Computed values

Within r²SCAN, Sr2Pt2SiP (space group P-6m2) is found to have a cell volume per atom of 22.7 A^3/atom. Within r²SCAN+rVV10, K3TaTe2Se2 (space group Fmm2) is found to have a cell volume per atom of 35.1 A^3/atom. LiTaMoO6 (space group P31c) was studied in LDA, where its cell volume per atom equals 10.4 A^3/atom. Within r²SCAN, trigonal Al₂Co₃Si₄ (space group P3̄m1, no. 164) is found to have a cell volume per atom of 13.2 A^3/atom. Hg2Nb2O6Se (space group I-42d) was studied in r²SCAN, where its cell volume per atom equals 14.7 A^3/atom. Within r²SCAN, Zn4SeS3 (space group P-43m) is found to have a cell volume per atom of 20.3 A^3/atom. Within r²SCAN, NaAsTe2 (space group R-3m) is found to have a cell volume per atom of 28.7 A^3/atom. In the lab, Be2C (Fm-3m) shows a volume of 6.77 Å³/atom (diffraction). Within LDA, antifluorite Be₂C is found to have a cell volume per atom of 6.5 A^3/atom. Within r²SCAN+rVV10, rhombohedral CaAgF₃ (space group R3c, no. 161) is found to have a cell volume per atom of 15.2 A^3/atom. tetragonal Cu₂YO₄ (space group I4₁/a, no. 88) was studied in r²SCAN+rVV10, where its cell volume per atom equals 10.7 A^3/atom. Y5In2As (space group Amm2) was studied in r²SCAN, where its cell volume per atom equals 27.7 A^3/atom. Measurements on Ca(ClO2)2 (Ccce) find a volume of 14.84 Å³/atom (293 K, diffraction). Within r²SCAN+rVV10, Ca(ClO2)2 (space group C2/m) is found to have a cell volume per atom of 14.0 A^3/atom. Li2Au3Sn (space group P-3m1) was studied in r²SCAN, where its cell volume per atom equals 16.8 A^3/atom. Within r²SCAN+rVV10, tetragonal ReNbO₆ (space group I4, no. 79) is found to have a cell volume per atom of 13.6 A^3/atom. Within r²SCAN, tetragonal BiAg₃Mg₄ (space group P4/mmm, no. 123) is found to have a cell volume per atom of 20.2 A^3/atom. Hf7Sn3B8 (space group P-6m2) was studied in r²SCAN, where its cell volume per atom equals 13.8 A^3/atom.